First-principles data

With rVV10, we obtain for Fe(Pt) (next to 5 Se and 1 Te) in Ti₂Pt₂Se₇Te (space group No. 6) (1/4 substitution) a DOS near EF (about ±0.4 eV) of 0.541 states/eV per atom, a spin polarization near EF of -16.28 %, a net spin magnetic moment per cell of 1.633 μ_B and a maximum local spin moment of 1.530 μ_B. With HSE06 hybrid DFT, we obtain for the (0 0 1) surface plane of NaFeGe₂O₆ (space group No. 15) (thickness t = 7.9 Å) (remark: not the ground state) a calculated Eg of 1.38 eV. With r2SCAN+SOC, we obtain for Pb(Te) (site 4 of 5) in In₇Te₁₀ (space group No. 155) (1/20 substitution) (remark: doubtful: it includes the strain energy of another functional's geometry) a substitution energy of 1.52 eV. Calculations on Bi substituting for Sb in NaHgPbSb (space group F-43m) (1 in 8) with r2SCANh yield a calculated widest gap in the density of states around EF of 0.299 eV and a calculated electronic gap between occupied and empty levels of 0.299 eV. With HSE03, we obtain for the (0 1 0) surface plane of Ni₃Te₂Se₄ (space group No. 12) (thickness t = 3.7 Å) (remark: doubtful: it includes the strain energy of another functional's geometry) a surface energy σ of 0.40 J/m². Calculations on neutral V(Ag) in WPd₂Ag (space group No. 123) (cell size N_atoms = 32) with r2SCAN+SOC yield a DOS near EF (about ±0.4 eV) of 0.554 states/eV per atom. Calculations on neutral V(Al) (12-fold site) in AgGa₄Al₃ (space group No. 2) (32-atom cell, chemical potentials of the pure elements) with DFT (PBEsol) (remark: doubtful) yield a defect formation energy of 0.34 eV. Calculations on Nb₁₂Fe₂PdRu (space group No. 202) with OFR2 yield a DOS near EF (about ±0.4 eV) of 0.826 states/eV per atom and a mixing enthalpy with respect to Pm3̄ Nb₆FeRu and Pm3̄ Nb₆FePd of -7.727 meV/atom. Calculations on the (10-10) surface of Mn2Ge (space group P63/mmc) (3.6 Å film) with HISS yield a calculated Eg of 0.00 eV. Calculations on Cr₃Mn₃O₈ (space group No. 12) with r2SCAN+rVV10 (remark: not the ground state) yield a maximum local spin moment of 4.141 μ_B. With DFT-LDA, we obtain for the (112̄0) surface plane of Y₂RhZn₆ (space group No. 164) (thickness t = 11.1 Å) (remark: doubtful: it includes the strain energy of another functional's geometry) a surface energy σ of 1.80 J/m². Calculations on the (0 1 0) surface plane of Fe₅Ir (space group No. 65) (thickness t = 4.3 Å) with HSE06 hybrid DFT yield a calculated Eg of 0.00 eV. With DFT (PBEsol), we obtain for O(C) (site 1 of 2) in Ti₆C₃N₂ (space group No. 12) (1/9 substitution) a DOS near EF (about ±0.4 eV) of 0.340 states/eV per atom. With AM05, we obtain for neutral Niᵢ in PdNiIn₂Bi (space group No. 156) (30-atom cell, chemical potentials of the pure elements) (remark: doubtful: it includes the strain energy of another functional's geometry) a defect formation energy of 0.38 eV. With HSE06 hybrid DFT, we obtain for the (0 1 0) surface plane of YTaN₂O (space group No. 26) (thickness t = 6.1 Å) an ionization potential (IP) of 5.79 eV. Calculations on MnRhCoZn (space group No. 216) with GAM (remark: doubtful: it includes the strain energy of another functional's geometry) yield a heat of formation of -0.09 eV/atom. Calculations on neutral Cu(Ge) in Rh₂CuGe (space group No. 225) (32-atom cell, chemical potentials of the pure elements) with OFR2 (remark: doubtful: it includes the strain energy of another functional's geometry) yield a defect formation energy of 1.52 eV. With HSE06 hybrid DFT, we obtain for the (1 1 0) surface plane of triclinic CuWO₄ (space group No. 2) (thickness t = 6.9 Å) (remark: not the ground state) a calculated Eg of 2.78 eV. As measured, bulk CuWO4 (P-1) has a band gap of 2.25 eV. With DFT (PBEsol), we obtain for FeNi₆ (space group No. 148) a bulk modulus B of 227 GPa. Calculations on the (100) surface of GaAl2BN4 (space group I-4) (6.3 Å film) with r2SCAN+D3(BJ)-ATM (remark: doubtful: a missing or small moment may come from starting with too little spin, or none) yield a surface energy σ of 5.23 J/m². With rev-vdW-DF2, we obtain for a sheet of Mo₂Se₃Te (space group No. 10) (3-layer stack) a calculated minimum vertical band gap of 1.079 eV. Experiment gives Mo2Se3Te (alloy, P63/mmc) an optical gap of 1.42 eV (1 layer, photoluminescence peak). With DFT-LDA, we obtain for neutral Vac(Ni) (8-fold site) in VNi₂Te₃ (space group No. 11) (cell size N_atoms = 24) a DOS near EF (about ±0.4 eV) of 0.721 states/eV per atom. With r2SCAN meta-GGA, we obtain for Cd₂As₂O₇ (space group No. 2) an electron effective mass m* of 0.30 m0. With DFT (PBEsol), we obtain for BaLa₃ (space group No. 123) (remark: without LO-TO splitting) an ω_max(Γ) of 101 cm^-1.